{"formula": "Li2TeF6", "sg": "P312, no. 149", "xc": "WC", "compression modulus [GPa]": 35}
{"formula": "Rb2K2OBr2 (001) surface", "sg": "I4/mmm, no. 139", "case": "t_film = 8.6 Å", "xc": "HSE", "calculated lowest direct bandgap [eV]": 2.307}
{"formula": "Mn2Rh3Ge", "sg": "P-3m1, no. 164", "xc": "HSE", "N(E) within ~0.2 eV of EF [states/eV per atom]": 0.163, "spin polarisation near the Fermi level [%]": 6.13, "maximum atom-resolved spin moment [μ_B]": 4.175}
{"formula": "wurtz-stannite AgCd2GaSe4", "expt.": "band gap 1.7 eV (293 K, optical absorption edge)", "xc": "TPSSh", "calculated band-gap energy [eV]": 1.33}
{"formula": "SrCa2Au3 (110) surface", "sg": "P4/mmm, no. 123", "case": "t_film = 5.1 Å", "xc": "GGA-PBEsol", "surface energy γ [J/m2]": 0.63}
{"formula": "LiSr2RuO6", "sg": "Fm-3m, no. 225", "case": "neutral Ru-on-Li antisite defect, 40-atom cell, chemical potentials of the pure elements", "xc": "r²SCAN", "energy of formation [eV]": 0.36}
{"formula": "RhPt4", "sg": "R-3m", "xc": "PET-OMAD-S (machine-learned potential)", "min. optical phonon freq. at Γ (imag. as negative) [cm⁻¹]": 46.34}
{"formula": "Cu6ZnO8", "sg": "Fm-3m, no. 225", "xc": "DFT-LDA", "remark": "doubtful: it includes the strain energy of another functional's geometry", "ΔEf [eV atom⁻¹]": -0.93}
{"formula": "SrAg5Se4", "sg": "Immm, no. 71", "case": "neutral missing Ag atom (4-fold site), 30-atom host supercell", "xc": "HSE", "N(E) within ~0.4 eV of EF [states/eV per atom]": 0.340}
{"formula": "Sc5Ru4In", "sg": "P4/mmm, no. 123", "xc": "N12", "remark": "doubtful: it includes the strain energy of another functional's geometry", "ΔEf [eV atom⁻¹]": -0.51}
{"formula": "SbSeCl", "sg": "P21/m, no. 11", "case": "neutral Se-on-Cl antisite defect, 24-atom cell, chemical potentials of the pure elements", "xc": "r2SCAN+D3(BJ)", "remark": "doubtful: it relaxed to a cell whose proportions differ from the given one's by over 8%", "energy of formation [eV]": 1.58}
{"formula": "Hf6AuAs2 (10-10) surface", "sg": "P-62m, no. 189", "case": "t_film = 19.3 Å", "xc": "r²SCAN", "calculated band-gap energy [eV]": 0.00}
{"formula": "Nb8Au", "sg": "I4/mmm", "case": "(100) surface, 19.3 Å film", "xc": "r2SCAN+SOC", "work function [eV]": 3.80}
{"formula": "PdCu2Al (110) surface", "sg": "F-43m, no. 216", "case": "t_film = 4.2 Å", "xc": "r²SCAN", "N(E) within ~0.2 eV of EF [states/eV per atom]": 0.359}
{"formula": "In6GaP7", "sg": "P1", "case": "S substituting for P (site 2 of 4), 1 in 14", "xc": "r²SCAN", "remark": "doubtful", "ΔE_sub [eV]": 0.28}
{"formula": "PtAg5", "case": "(10-10) film, t_film ≈ 13 Å, surface ∥ parent {11-20}_hex", "xc": "GGA-PBEsol", "a [angstrom]": 4.673, "b-axis length [angstrom]": 4.920, "⟨dNN⟩ [angstrom]": 2.775, "height difference Δz between the highest and lowest atoms [angstrom]": 11.26}